Calculations on substitutional Sb on the Si site (site 3 of 3) in trigonal Nb₂Si₃C₅ (P3m1) (16.7% Sb) with WC yield a density of electronic states g(E) within roughly 0.4 eV on either side of the Fermi level of 0.284 states/eV per atom. With hybrid DFT (HSE06), we obtain for substitutional Pd on the Ru site in cubic NbRuNiAl (F-43m) (1 in 8) a density of electronic states g(E) within roughly 0.4 eV on either side of the Fermi level of 0.639 states/eV per atom. With r²SCAN-L, we obtain for IrPd3Ge2Si2 (Pm) a density of electronic states g(E) within roughly 0.4 eV on either side of the Fermi level of 0.264 states/eV per atom. With HSE12s, we obtain for hexagonal Fe₃Sn (P6₃/mmc) a density of electronic states g(E) within roughly 0.4 eV on either side of the Fermi level of 0.311 states/eV per atom, a near-EF spin polarization of -38.18 % and a maximum spin magnetic moment on a single atom of 3.308 μ_B. Experimentally, it has an ordered moment of 2.2 μB (for Fe, saturation magnetisation). With hybrid DFT (HSE06), we obtain for neutral interstitial B in hexagonal Y₂NiSi₃ (P6/mmm) (24-atom cell) a density of electronic states g(E) within roughly 0.4 eV on either side of the Fermi level of 0.276 states/eV per atom. With DFT (r2SCAN), we obtain for a neutral Mo vacancy (site 1 of 2) in orthorhombic TaMo₂ReSe₈ (Pmm2) (24-atom cell) a density of electronic states g(E) within roughly 0.4 eV on either side of the Fermi level of 0.371 states/eV per atom, a near-EF spin polarization of 4.76 % and a maximum spin magnetic moment on a single atom of 0.348 μ_B. Calculations on a neutral Ga vacancy in tetragonal Y₂Co₂Ga (P4/mbm) (30-atom cell) with hybrid DFT (HSE06) yield a density of electronic states g(E) within roughly 0.4 eV on either side of the Fermi level of 0.489 states/eV per atom, a near-EF spin polarization of -11.40 %, a total spin moment per cell of 13.84 μ_B and a maximum spin magnetic moment on a single atom of 1.808 μ_B. With DFT (PBEsol), we obtain for a neutral Zr vacancy (next to 12 Co and 4 Zr) in Zr3Co8Ni (Cm) (36-atom cell) (remark: doubtful: it relaxed to a cell whose proportions differ from the given one's by over 8%) a density of electronic states g(E) within roughly 0.4 eV on either side of the Fermi level of 1.354 states/eV per atom, a near-EF spin polarization of -47.54 %, a total spin moment per cell of 22.57 μ_B and a maximum spin magnetic moment on a single atom of 1.207 μ_B. With DFT (r2SCAN), we obtain for substitutional Cd on the Zn site (site 3 of 3) in tetragonal Ca₂Zn₄AlGe₃ (P-4m2) (1 in 16) a density of electronic states g(E) within roughly 0.4 eV on either side of the Fermi level of 0.178 states/eV per atom. With r²SCAN+rVV10, we obtain for a neutral Y interstitial in CaY3Ag4 (P4/mmm) (32-atom cell) a density of electronic states g(E) within roughly 0.4 eV on either side of the Fermi level of 0.658 states/eV per atom. Calculations on substitutional Cu on the Co site (next to 2 Co, 2 Fe, 6 Ni and 2 Pt) in monoclinic FeCo₃PtNi₃ (P2/m) (1 in 12) with DFT (PBEsol) yield a density of electronic states g(E) within roughly 0.4 eV on either side of the Fermi level of 1.084 states/eV per atom, a near-EF spin polarization of -53.30 %, a total spin moment per cell of 38.48 μ_B and a maximum spin magnetic moment on a single atom of 2.759 μ_B. With DFT (PBEsol), we obtain for monoclinic Mg₃Y₂Lu₂Co₂ (P2/m) a density of electronic states g(E) within roughly 0.4 eV on either side of the Fermi level of 0.880 states/eV per atom and an E_mix (ref. Mg₃Y₄Co₂ and Mg₃Lu₄Co₂, both P2/m) of 7.871 meV atom⁻¹. With DFT (r2SCAN), we obtain for a neutral Fe antisite on the Ru site in cubic HfRuFeGa (F-43m) (32-atom cell) (remark: doubtful) a density of electronic states g(E) within roughly 0.4 eV on either side of the Fermi level of 0.750 states/eV per atom, a near-EF spin polarization of -44.26 %, a total spin moment per cell of 9.997 μ_B and a maximum spin magnetic moment on a single atom of 2.284 μ_B. With DFT (r2SCAN), we obtain for tetragonal NbV₃Cr₂Co₂ (I4mm) (remark: doubtful) a density of electronic states g(E) within roughly 0.4 eV on either side of the Fermi level of 0.740 states/eV per atom, a near-EF spin polarization of 66.29 %, a Hill shear modulus of 61.71 GPa, a Hill-averaged Young's modulus of 164.5 GPa, a maximum spin magnetic moment on a single atom of 1.362 μ_B and a Poisson's ratio νH in the Hill approximation of 0.332. Calculations on monoclinic CaY₃Zr₂N₆ (C2/m) with DFT (r2SCAN) yield a density of electronic states g(E) within roughly 0.4 eV on either side of the Fermi level of 0.143 states/eV per atom. With DFT (r2SCAN), we obtain for substitutional Hf on the Y site in tetragonal YNiAl₅ (P4/mmm) (25% Hf) a density of electronic states g(E) within roughly 0.4 eV on either side of the Fermi level of 0.297 states/eV per atom. With DFT (r2SCAN), we obtain for a neutral Au vacancy (site 6 of 7) in Au13Cu3 (Amm2) (32-atom cell) a density of electronic states g(E) within roughly 0.4 eV on either side of the Fermi level of 0.270 states/eV per atom. Calculations on substitutional Sc on the Ta site (site 1 of 2) in orthorhombic Ta₃NbW₄ (Pmmm) (8.33% Sc) with r²SCAN+SOC yield a density of electronic states g(E) within roughly 0.4 eV on either side of the Fermi level of 0.799 states/eV per atom. Calculations on orthorhombic EuMgAl₃ (F222) with optB86b-vdW+U yield a density of electronic states g(E) within roughly 0.4 eV on either side of the Fermi level of 0.293 states/eV per atom, a near-EF spin polarization of 3.95 % and a maximum spin magnetic moment on a single atom of 6.730 μ_B. With r²SCAN+SOC, we obtain for orthorhombic Sr₂Rh₄BiSb₃ (C222) a density of electronic states g(E) within roughly 0.4 eV on either side of the Fermi level of 0.649 states/eV per atom. With DFT (r2SCAN), we obtain for a neutral Ga vacancy (site 1 of 2) in YGa6Al (P4/mmm) (64-atom cell) a density of electronic states g(E) within roughly 0.4 eV on either side of the Fermi level of 0.388 states/eV per atom. Calculations on a neutral Sc vacancy in hexagonal Sc₃Pd₂Zn₃ (P-62m) (24-atom cell) with BEEF-vdW yield a density of electronic states g(E) within roughly 0.4 eV on either side of the Fermi level of 0.677 states/eV per atom. With r²SCAN+SOC, we obtain for substitutional Sr on the Ca site (11-fold site) in monoclinic Ca₂AuGe₂ (C2/m) (1 in 12) a density of electronic states g(E) within roughly 0.4 eV on either side of the Fermi level of 0.279 states/eV per atom. Calculations on rhombohedral BiInNi₂O₆ (R3) with hybrid DFT (HSE06) (remark: doubtful: the cells may be in different spin or electronic states, so their differences needn't come from the stated change) yield a density of electronic states g(E) within roughly 0.4 eV on either side of the Fermi level of 0.270 states/eV per atom. With hybrid DFT (HSE06), we obtain for substitutional Hf on the Np site in NaCl-type neptunium monophosphide (1 in 16) a density of electronic states g(E) within roughly 0.4 eV on either side of the Fermi level of 0.362 states/eV per atom, a near-EF spin polarization of 44.94 %, a total spin moment per cell of 57.66 μ_B and a maximum spin magnetic moment on a single atom of 3.460 μ_B. Calculations on Ag substituting for Ru (site 2 of 2) in 9R-BaRuO3 (R-3m) (1 in 6) with DFT (PBEsol) yield a density of electronic states g(E) within roughly 0.4 eV on either side of the Fermi level of 0.618 states/eV per atom. Calculations on Ti substituting for Mo in beta-MoB2 (R-3m) (1 in 8) with TM yield a density of electronic states g(E) within roughly 0.4 eV on either side of the Fermi level of 0.287 states/eV per atom. Calculations on a neutral Pt vacancy (site 1 of 5) in tetragonal TaFePt₁₄ (P4/mmm) (32-atom cell) with DFT (r2SCAN) yield a density of electronic states g(E) within roughly 0.4 eV on either side of the Fermi level of 0.917 states/eV per atom, a near-EF spin polarization of -4.98 %, a total spin moment per cell of 11.45 μ_B and a maximum spin magnetic moment on a single atom of 3.648 μ_B. Calculations on a neutral Cu antisite on the Y site in monoclinic Mg₂Y₂Cu (C2/c) (30-atom cell) with DFT (PBEsol) yield a density of electronic states g(E) within roughly 0.4 eV on either side of the Fermi level of 0.831 states/eV per atom. With SCAN+rVV10, we obtain for substitutional As on the Se site (site 2 of 3) in trigonal ZrMoSe₃Te (P3m1) (1 in 12) a density of electronic states g(E) within roughly 0.4 eV on either side of the Fermi level of 0.475 states/eV per atom. With DFT (PBEsol), we obtain for substitutional Ga on the Sb site (site 1 of 2) in cubic MnCoSb (Fm-3m) (1 in 8) a density of electronic states g(E) within roughly 0.4 eV on either side of the Fermi level of 0.442 states/eV per atom, a near-EF spin polarization of 23.93 %, a total spin moment per cell of 28.11 μ_B and a maximum spin magnetic moment on a single atom of 3.451 μ_B. With DFT-LDA, we obtain for substitutional Zn on the Al site (next to 12 Al) in cubic NiAl₇ (Fm-3m) (1 in 28) a density of electronic states g(E) within roughly 0.4 eV on either side of the Fermi level of 0.434 states/eV per atom.